fluorite-type platinum dialuminide (space group Fm-3m, cubic) (uniaxially strained by +1.2% along [111]) was studied in GGA-PBEsol, where its V/N equals 17.2 A^3/atom. As measured, unstrained PtAl2 (Fm-3m) has a volume of 17.20 Å³/atom (diffraction).
Al2GaP2Sb (space group I-4m2, tetragonal) (+3% equibiaxial strain in (001)) was studied in PET-OMat-S (machine-learned potential), where its V/N equals 24.4 A^3/atom.
Al2Ti6C (space group Fm-3m, cubic) was studied in DFT-LDA (remark: doubtful), where its V/N equals 14.7 A^3/atom.
IrIn2 (space group C2/m) was studied in vdW-DF2, where its V/N equals 24.0 A^3/atom.
Within r2SCAN+rVV10, sodium metagallate (space group R-3m, rhombohedral) is found to have a V/N of 10.1 A^3/atom. When NaGaO2 (Pna21) is measured, the volume is 13.12 Å³/atom (diffraction).
Within GGA-PBEsol, Ni2TaTi3 (space group Fmm2, orthorhombic) is found to have a V/N of 14.5 A^3/atom.
Within MACE-MPA-0 (machine-learned potential), Ba4Ga4Al3Si (space group I-42m) is found to have a V/N of 28.2 A^3/atom.
Within r2SCAN+rVV10, HfZrSe2Te2 (space group C2/m) (-1.6% biaxial strain in the (100) plane) is found to have a V/N of 27.9 A^3/atom.
Within MACE-MPA-0 (machine-learned potential), Ta2AgLiO6 (space group R3, rhombohedral) is found to have a V/N of 11.9 A^3/atom.
Within HSE06 hybrid DFT, ScGeS (space group P4/nmm, tetragonal) is found to have a V/N of 18.1 A^3/atom.
Au5AgPt2 (space group I4/mmm, tetragonal) (uniaxially strained by -2% along [110]) was studied in GGA-PBEsol, where its V/N equals 16.4 A^3/atom.
Within GGA-PBEsol, strontium hexafluorozirconate (space group Fm-3m, cubic) is found to have a V/N of 21.5 A^3/atom.
InS (space group R3m) was studied in rev-vdW-DF2, where its V/N equals 26.6 A^3/atom. Measurements on InS (Pnnm) find a volume of 23.29 Å³/atom (diffraction).
GaSrH5 (space group F-43m, cubic) was studied in r2SCAN meta-GGA, where its V/N equals 10.8 A^3/atom.
Within r2SCAN meta-GGA, Rb2NaCaF6 (space group Fm-3m) (at 6 GPa) is found to have a V/N of 15.4 A^3/atom.
GaHf2N (space group P6_3/mmc, hexagonal) (uniaxially strained by +0.5% along [1-100]) was studied in HSE06 hybrid DFT, where its V/N equals 15.5 A^3/atom.
Ga2Mg6N (space group Fm-3m, cubic) was studied in GGA-PBEsol, where its V/N equals 17.5 A^3/atom.
Within GGA-PBEsol, NiScF6 (space group R-3, rhombohedral) (remark: doubtful) is found to have a V/N of 12.7 A^3/atom.
Within HSE06+D3(BJ), Hf2Se4Br3Cl (space group P1, triclinic) is found to have a V/N of 25.7 A^3/atom.
Within rev-vdW-DF2, 3R-tantalum(IV) selenide (pressure: 4 GPa) is found to have a V/N of 20.4 A^3/atom. When TaSe2 (P63/mmc) at ambient pressure is measured, the volume is 21.58 Å³/atom (diffraction).
Within HISS, Ga2Cd (space group I4_1/amd, tetragonal) is found to have a V/N of 20.3 A^3/atom.
PbBeSSe (space group R3m, rhombohedral) was studied in PET-OMAD-S (machine-learned potential), where its V/N equals 24.3 A^3/atom.
Within r2SCAN+D3(BJ)-ATM, B3 beryllium monosulfide (-1% equibiaxial strain in (110)) is found to have a V/N of 14.0 A^3/atom.
Within HSE06 hybrid DFT, CuLaSe2 (space group R-3m, rhombohedral) is found to have a V/N of 33.7 A^3/atom. Experimentally, CuLaSe2 (P21/c) has a volume of 23.06 Å³/atom (diffraction).
Within r2SCAN meta-GGA, Sn2CdPb2S5 (space group R-3m, rhombohedral) (+0.75% equibiaxial strain in (0001)) is found to have a V/N of 24.7 A^3/atom.
Within DFT-LDA, Li2SiS3 (space group Cmc2_1, orthorhombic) (pressure: 6 GPa) is found to have a V/N of 16.7 A^3/atom.
Within r2SCAN meta-GGA, ReRbCl6 (space group R-3, rhombohedral) (+1% equibiaxial strain in (10-10)) is found to have a V/N of 27.4 A^3/atom.
Within SCAN, Sc2AlN3 (space group I4/mmm) (+1.5% uniaxial strain along [001]) is found to have a V/N of 10.6 A^3/atom.
Within GGA-PBEsol, B3PAsSb (space group Imm2, orthorhombic) (pressure: 9 GPa) is found to have a V/N of 13.4 A^3/atom.
Zr8Co2CuNi (space group P422) was studied in PET-OMat-S (machine-learned potential), where its V/N equals 18.6 A^3/atom.
Within GGA-PBEsol, 4H-germanium (uniaxially strained by -1.6% along [11-20]) is found to have a V/N of 22.8 A^3/atom. Experimentally, unstrained Ge (Fd-3m) has a volume of 22.63 Å³/atom (298 K, diffraction).
Ir2RbAs2 (space group I4/mmm, tetragonal) was studied in r2SCAN meta-GGA, where its V/N equals 22.7 A^3/atom.